{"formula": "SrMgPt2Zn", "sg": "I-4m2", "case": "(100) surface, 8.3 Å film", "xc": "rMS-RPBEl", "computed E_g [eV]": 0.00}
{"formula": "Sc4Rh8TlInAl2", "sg": "I4/mmm", "xc": "HSE06", "heat of formation [eV/atom]": -1.16}
{"formula": "MgZn5S5Se", "sg": "Pm", "case": "neutral S vacancy (site 2 of 5), 24-atom cell, from the pure elements", "xc": "r²SCAN", "formation energy E_f [eV]": 4.20}
{"formula": "Zn3PBrI2", "sg": "Pm", "case": "V_I^0 (2-fold site), 28 atoms per supercell, pure elements as reference", "xc": "r2SCAN+D3(BJ)-ATM", "formation energy E_f [eV]": 3.36}
{"formula": "Ga6PAs4Sb", "sg": "Pmm2", "case": "Te substituting for As (site 3 of 4), 1 in 8", "xc": "MACE-MPA-0+D3(BJ) (machine-learned potential)", "substitutional energy [eV]": 0.26}
{"formula": "(010)-oriented CaYIr2Ga surface", "sg": "Imm2", "case": "thickness t = 8.6 Å", "xc": "LDA", "remark": "doubtful: it includes the strain energy of another functional's geometry", "specific surface energy [J m-2]": 1.87}
{"formula": "TiCr2", "case": "(10-10) slab, t ≈ 8 Å, outermost Cr atoms replaced with Fe", "xc": "PBEsol", "net magnetization [μ_B/atom]": 0.07}
{"formula": "Ti2CO", "sg": "I41/amd", "case": "N_C, 1 of 8 replaced", "xc": "OFR2", "N(E) within ~0.4 eV of E_F [states/eV per atom]": 0.396}
{"formula": "(100)-oriented LaZn5Ga2 surface", "sg": "Immm", "case": "thickness t = 10.1 Å", "xc": "r2SCAN+D3(BJ)-ATM", "work function φ [eV]": 4.18}
{"formula": "Ta8RuAlC6", "sg": "P-6m2", "case": "Sc_Ta (site 2 of 4), 3.12% Sc doping", "xc": "r2SCAN-L", "N(E) within ~0.4 eV of E_F [states/eV per atom]": 0.336}
{"formula": "Ca2BiSb", "sg": "R3m", "case": "(11-20) surface, 4.9 Å film", "xc": "r²SCAN", "specific surface energy [J m-2]": 0.66}
{"formula": "(001)-oriented Fe2Al3 surface", "sg": "I4/mmm", "case": "thickness t = 7.1 Å", "xc": "WC", "remark": "doubtful: it includes the strain energy of another functional's geometry", "specific surface energy [J m-2]": 1.41}
{"formula": "(110)-oriented Y2ZnAl surface", "sg": "P4/mmm", "case": "thickness t = 7.5 Å", "xc": "r²SCAN", "N(E) within ~0.2 eV of E_F [states/eV per atom]": 0.719}
{"formula": "Hf3Ta3W2C8", "sg": "P2/m", "xc": "v2-sregTM", "N(E) within ~0.4 eV of E_F [states/eV per atom]": 0.297}
{"formula": "(001)-oriented B1 silver(I) bromide surface", "case": "thickness t = 14.2 Å", "xc": "r²SCAN", "specific surface energy [J m-2]": 0.20}
{"formula": "V2GaC", "sg": "P63/mmc", "case": "Ir substituting for Ga, 12.5% Ir", "xc": "r²SCAN", "N(E) within ~0.4 eV of E_F [states/eV per atom]": 0.548}
{"formula": "(100)-oriented CoNi3Cu2 surface", "sg": "Pmn21", "case": "thickness t = 4.9 Å", "xc": "PBEsol", "N(E) within ~0.2 eV of E_F [states/eV per atom]": 1.411, "spin polarization P close to the Fermi level [%]": -73.12, "largest on-site spin moment [μ_B]": 1.958}
{"formula": "CaY2Te3", "sg": "P-3m1", "xc": "HSE06", "N(E) within ~0.2 eV of E_F [states/eV per atom]": 0.312}
{"formula": "(10-10)-oriented CoAg2Cu3 surface", "sg": "P-3m1", "case": "thickness t = 9.2 Å", "xc": "PBEsol", "work function φ [eV]": 4.53}
{"formula": "(10-11)-oriented ilmenite-type magnesium metagermanate surface", "case": "thickness t = 16.4 Å", "xc": "SCAN", "EA [eV]": 3.05}
{"formula": "MgCu2In2S5", "sg": "Cm", "xc": "r²SCAN", "m_h* (harmonic average over directions) [m_0]": 0.770}
{"formula": "(11-20)-oriented RuTlTeO6 surface", "sg": "P312", "case": "thickness t = 10.5 Å", "xc": "HSE06", "N(E) within ~0.2 eV of E_F [states/eV per atom]": 0.065, "largest on-site spin moment [μ_B]": 0.535}
{"formula": "MoCo2Ni", "sg": "I-4m2", "xc": "optB86b-vdW", "N(E) within ~0.2 eV of E_F [states/eV per atom]": 1.234, "average band velocity magnitude at E_F [10⁵ m/s]": 1.923, "spin polarization P close to the Fermi level [%]": -41.54, "largest on-site spin moment [μ_B]": 0.736}
{"formula": "(010)-oriented Rb2LiVS4 surface", "sg": "Fddd", "case": "thickness t = 13.0 Å", "xc": "PBEsol", "specific surface energy [J m-2]": 0.22}
{"formula": "cobalt monoxide", "sg": "P63mc", "xc": "PBEsol", "remark": "not the ground state", "atomic volume [A^3/atom]": 9.2, "observed": "CoO (Fm-3m): volume 9.65 Å³/atom (diffraction)"}
{"formula": "(100)-oriented Cu2GeSSe2 surface", "sg": "Imm2", "case": "thickness t = 11.7 Å", "xc": "mBEEF", "N(E) within ~0.2 eV of E_F [states/eV per atom]": 0.405}
{"formula": "(10-10)-oriented Ca6Pd2Ge surface", "sg": "P-62m", "case": "thickness t = 6.7 Å", "xc": "r²SCAN", "N(E) within ~0.2 eV of E_F [states/eV per atom]": 0.874}
{"formula": "Cd6SnO8", "sg": "Fm-3m", "xc": "SevenNet-l3i5 (machine-learned potential)", "heat of formation [eV/atom]": -1.16}
{"formula": "hexagonal BaFeO3", "case": "Si_O (site 1 of 2), 1 of 18 replaced", "xc": "PBEsol", "N(E) within ~0.4 eV of E_F [states/eV per atom]": 0.438, "spin polarization P close to the Fermi level [%]": -37.03, "net spin magnetic moment per cell [μ_B]": 17.56, "largest on-site spin moment [μ_B]": 3.038}
{"formula": "AgPbI3", "sg": "Cmc21", "case": "2D sheet, layer number N = 1", "xc": "r2SCAN+D3(BJ)", "heat of formation [eV/atom]": -0.71}
{"formula": "MgScRhPd", "sg": "F-43m", "xc": "vdW-DF3-opt1", "N(E) within ~0.2 eV of E_F [states/eV per atom]": 0.508, "average band velocity magnitude at E_F [10⁵ m/s]": 4.172}
{"formula": "(110)-oriented La2RuPd surface", "sg": "Fm-3m", "case": "thickness t = 5.0 Å", "xc": "PBEsol", "work function φ [eV]": 2.79}